Compound	Space group	System	observed	Functional	Remark	Result
Ru2CoNiAl4	P4mm	-	-	r2SCAN+rVV10	-	atomic volume 12.4 Å³ per atom
PbSc2ZrO6	R32	-	-	SevenNet-0 (machine-learned potential)	without LO-TO splitting	highest phonon wavenumber at q = 0 (without LO–TO splitting) 685 cm^-1
stibine	Ama2	-	-	HSE06+D3(BJ)	-	computed minimum direct energy gap 3.702 eV
ordered Mg$_{0.5}$Cd$_{0.25}$Zn$_{0.25}$S	Cm	-	-	ωB97X	-	computed band-gap energy 7.88 eV
V-Fe-Cu compound V$_2$FeCu$_5$	P$\bar{4}$m2	-	-	MACE-MPA-0 (machine-learned potential)	-	atomic volume 12.2 Å³ per atom
sodium hexafluoroiridate(IV)	P$\bar{3}$1m	(0001)-plane biaxial strain: +0.5%	-	DFT (r2SCAN)	-	atomic volume 13.3 Å³ per atom
Hf2N2Se	P63/mmc	-1.6% biaxial strain in the (0001) plane	-	DFT (r2SCAN)	-	reciprocal of the direction-averaged inverse hole effective mass 0.405 m_e; strain energy per atom 9.483 meV per atom; mean in-plane stress σ$_∥$ (positive = tensile) -6.436 GPa
Ir-In compound IrIn$_2$	Fm$\bar{3}$m	-	-	BEEF-vdW	-	atomic volume 22.4 Å³ per atom
ordered MoS$_{1.5}$Te$_{0.25}$Se$_{0.25}$	Pm	-	-	GFN1-xTB (tight binding)	doubtful: it relaxed to a cell whose proportions differ from the given one's by over 8%	bulk modulus B$_0$ 57 GPa
iron zirconium germanide Fe$_2$ZrGe$_2$	I4/mmm	-	-	DFT (PBEsol)	-	formation energy per atom -0.42 eV atom⁻¹
ordered Mg$_{0.4}$Zn$_{0.6}$Se$_{0.6}$Te$_{0.4}$	Cm	-	-	PET-OMAD-S+D3(BJ) (machine-learned potential)	-	polycrystalline shear modulus in the Voigt-Reuss-Hill approximation 18.61 GPa; isotropic Young's modulus in the Voigt–Reuss–Hill (VRH) scheme 50.03 GPa; Poisson's ratio from the Hill-averaged bulk and shear moduli 0.344; polycrystalline P-wave velocity 4.023 km/s; transverse elastic wave velocity in the polycrystal 1.960 km/s; Θ$_D$ (elastic) 223.4 K
Bi1 Ge1 Sb1 Te4	-	two-dimensional crystal, both in-plane lattice constants changed by +1.2%	-	HSEsol	-	computed minimum direct energy gap 0.661 eV
wurtzite gallium phosphide	-	-	GaP (F-43m): volume 20.24 Å³/atom (diffraction)	DFT-LDA	-	atomic volume 20.1 Å³ per atom
indium gold antimonide InAu$_2$Sb	P2$_1$/m	P21/m configuration, 40% heteroatomic pairs	-	DFT (r2SCAN)	-	atomic volume 22.0 Å³ per atom
Mg-Hf-Pt-Zn compound MgHfPtZn	P4$_2$/mmc	(001)-plane biaxial strain: +2.4%	-	DFT (PBEsol)	-	atomic volume 16.9 Å³ per atom
CuMoO4	C2/c	-	-	DFT (PBEsol)	-	spin polarization P close to the Fermi level -9.27 %; maximum spin magnetic moment on a single atom 0.499 Bohr magnetons
lead mercury selenide PbHgSe$_2$	P4/mmm	-	-	DFT (PBEsol)	-	D(E) averaged from about 0.2 eV below to about 0.2 eV above E$_F$ 0.300 states/eV per atom; average Fermi velocity 6.186 10⁵ m/s
ordered AlP$_{0.625}$As$_{0.375}$	Amm2	same cell size and shape as Al$_8$P$_5$Sb$_3$	-	DFT (PBEsol)	-	bulk modulus B$_0$ 54 GPa
C$_2$N$_2$Te	Cmce	-	-	MACE-MPA-0+D3(BJ) (machine-learned potential)	doubtful: it relaxed to a cell whose proportions differ from the given one's by over 8%	formation energy per atom 0.64 eV atom⁻¹
LiAgB2S4	I-4	-	-	hybrid DFT (HSE06)	-	computed band-gap energy 3.04 eV
Cd4SSe2Te	I-42m	-	-	PET-MAD-S 1.6 (machine-learned potential)	-	atomic volume 29.4 Å³ per atom
chromium manganese arsenide CrMnAs	P4/nmm	-	-	DFT (PBEsol)	doubtful	formation energy per atom -0.09 eV atom⁻¹
zinc-blende cobalt mononitride	-	(110)-plane biaxial strain: +1%	-	DFT (PBEsol)	-	D(E) averaged from about 0.2 eV below to about 0.2 eV above E$_F$ 0.723 states/eV per atom; average Fermi velocity 4.941 10⁵ m/s; strain energy per atom 1.416 meV per atom; mean in-plane stress σ$_∥$ (positive = tensile) 2.800 GPa
AgPtCuAl5	P4mm	on the lattice of CoPtCuAl5	-	DFT-LDA	-	D(E) averaged from about 0.2 eV below to about 0.2 eV above E$_F$ 0.331 states/eV per atom